Computed values

With SevenNet-l3i5 (machine-learned potential), we obtain for TiWO4 (space group Pc) (remark: without LO-TO splitting) a maximum zone-center phonon frequency (no LO-TO splitting) of 684 cm-1.

Calculations on tetragonal WSeO6 (space group P4mm) with PET-OMAD-S (machine-learned potential) (remark: without LO-TO splitting) yield a maximum zone-center phonon frequency (no LO-TO splitting) of 985 cm-1.

With rigid-ion Morse (force field), we obtain for orthorhombic Ba2SrZr3O9 (space group Cmmm) (remark: without LO-TO splitting) a maximum zone-center phonon frequency (no LO-TO splitting) of 892 cm-1.

Calculations on a sheet of ReTe2 with DFT (PBEsol) (remark: without LO-TO splitting) yield a maximum zone-center phonon frequency (no LO-TO splitting) of 230 cm-1.

Calculations on rhombohedral HfSi4C5 (space group R3m) with GFN1-xTB (tight binding) (remark: without LO-TO splitting) yield a maximum zone-center phonon frequency (no LO-TO splitting) of 852 cm-1.

With DFT (PBEsol), we obtain for cubic RuSi2 (space group Fm-3m) (fixed CoSi2 cell) (remark: without LO-TO splitting) a maximum zone-center phonon frequency (no LO-TO splitting) of 401 cm-1.

Calculations on trigonal Al4PAs2Sb (space group P3m1) with GFN1-xTB (tight binding) (remark: without LO-TO splitting) yield a maximum zone-center phonon frequency (no LO-TO splitting) of 454 cm-1.

Calculations on tetragonal HfTeF2 (space group P4/mmm) (ε_biax = -2% in the (001) plane) with DFT (PBEsol) (remark: without LO-TO splitting) yield a maximum zone-center phonon frequency (no LO-TO splitting) of 539 cm-1.

Calculations on cubic FeNi (space group Pm-3m) with PET-OMat-S (machine-learned potential) (remark: without LO-TO splitting) yield a maximum zone-center phonon frequency (no LO-TO splitting) of 223 cm-1.

Calculations on zinc-blende HgSe (space group F-43m) (ε_biax = +2.4% in the (111) plane) with r2SCAN meta-GGA (remark: without LO-TO splitting) yield a maximum zone-center phonon frequency (no LO-TO splitting) of 111 cm-1. In experiments on unstrained HgSe (F-43m), the highest zone-centre phonon is 133 cm⁻¹ (90 K, Raman scattering).

Calculations on trigonal ZnHgSeTe (space group P3m1) with Stillinger-Weber (force field) (remark: without LO-TO splitting) yield a maximum zone-center phonon frequency (no LO-TO splitting) of 306 cm-1.

Calculations on orthorhombic TiNbO4 (space group Pca2_1) with MACE-MPA-0 (machine-learned potential) (remark: without LO-TO splitting) yield a maximum zone-center phonon frequency (no LO-TO splitting) of 564 cm-1.

With PET-MAD-S 1.6 (machine-learned potential), we obtain for B20 CoGe (at 4 GPa) (remark: without LO-TO splitting) a maximum zone-center phonon frequency (no LO-TO splitting) of 307 cm-1.

Calculations on orthorhombic SnGeO4 (space group Cmmm) (+1.5% [100]/[001] shear strain) with DFT (PBE) (remark: without LO-TO splitting) yield a maximum zone-center phonon frequency (no LO-TO splitting) of 727 cm-1.

With AM05, we obtain for rhombohedral AgCuCl2 (space group R3m) (remark: without LO-TO splitting) a maximum zone-center phonon frequency (no LO-TO splitting) of 254 cm-1.

Calculations on trigonal Ga3PAs2 (space group P3m1) (ε_biax = +0.75% in the (0001) plane) with SevenNet-0 (machine-learned potential) (remark: without LO-TO splitting) yield a maximum zone-center phonon frequency (no LO-TO splitting) of 339 cm-1.

Calculations on trigonal CdHgZnS3 (space group P3m1) (ε_biax = -1% in the (0001) plane) with Stillinger-Weber (force field) (remark: without LO-TO splitting) yield a maximum zone-center phonon frequency (no LO-TO splitting) of 449 cm-1.

Calculations on trigonal WMoN2 (space group P-3m1) with PET-OMat-S (machine-learned potential) (remark: without LO-TO splitting) yield a maximum zone-center phonon frequency (no LO-TO splitting) of 566 cm-1.

Calculations on Sr4SeS3 (space group Pm-3m) with DFT (PBEsol) (remark: without LO-TO splitting) yield a maximum zone-center phonon frequency (no LO-TO splitting) of 200 cm-1.

With PET-OMat-S (machine-learned potential), we obtain for InGaAlSb3 (space group P3m1) (+1% biaxial strain in the (0001) plane) (remark: without LO-TO splitting) a maximum zone-center phonon frequency (no LO-TO splitting) of 299 cm-1.

Calculations on orthorhombic KLaTi2O6 (space group Amm2) with DFT-LDA (remark: doubtful; without LO-TO splitting) yield a maximum zone-center phonon frequency (no LO-TO splitting) of 772 cm-1.

With DFT (PBEsol), we obtain for wurtzite ZnSe (space group P6_3mc) (ε_biax = +1% in the (0001) plane) (remark: without LO-TO splitting) a maximum zone-center phonon frequency (no LO-TO splitting) of 213 cm-1. In experiments on unstrained ZnSe (zinc blende, F-43m), the highest zone-centre phonon is 205 cm⁻¹ (powder, 300 K, Raman scattering).

With DFT (PBE), we obtain for cubic CdIn2 (space group Fm-3m) (remark: without LO-TO splitting) a maximum zone-center phonon frequency (no LO-TO splitting) of 107 cm-1.

With DFT (PBEsol), we obtain for tetragonal PbSnTi2O6 (space group P4/mmm) (remark: without LO-TO splitting) a maximum zone-center phonon frequency (no LO-TO splitting) of 772 cm-1.

Calculations on tetragonal Sc2O2Se (space group I-4m2) with SevenNet-0 (machine-learned potential) (remark: without LO-TO splitting) yield a maximum zone-center phonon frequency (no LO-TO splitting) of 545 cm-1.

With DFT (PBEsol), we obtain for SC16 AlAs (remark: without LO-TO splitting) a maximum zone-center phonon frequency (no LO-TO splitting) of 345 cm-1. Measurements on AlAs (zinc blende, F-43m) find a highest zone-centre phonon of 363 cm⁻¹ (Raman).

With MACE-MPA-0 (machine-learned potential), we obtain for Heusler Ru2FeSi (remark: without LO-TO splitting) a maximum zone-center phonon frequency (no LO-TO splitting) of 293 cm-1.

With MACE-MPA-0 (machine-learned potential), we obtain for Zr3Co2Ni2Si5 (space group Pmm2) (remark: without LO-TO splitting) a maximum zone-center phonon frequency (no LO-TO splitting) of 326 cm-1.

Calculations on monoclinic WMoS2Se2 (space group Cm) (+0.8% uniaxial strain parallel to [010]) with PBE+D3(BJ) (remark: without LO-TO splitting) yield a maximum zone-center phonon frequency (no LO-TO splitting) of 404 cm-1.

With r2SCAN meta-GGA, we obtain for ScInN2 (space group R-3m) (-4.5% uniaxial strain along [0001]) (remark: without LO-TO splitting) a maximum zone-center phonon frequency (no LO-TO splitting) of 615 cm-1.

Calculations on cubic LiPdGa2 (space group Fm-3m) ((001) biaxial strain, ε∥ = +2.4%, ε⊥ = 0) with AM05 (remark: without LO-TO splitting) yield a maximum zone-center phonon frequency (no LO-TO splitting) of 363 cm-1.

Calculations on tetragonal BaSr2Hf3O9 (space group P4/mmm) with DFT (PBEsol) (remark: without LO-TO splitting) yield a maximum zone-center phonon frequency (no LO-TO splitting) of 803 cm-1.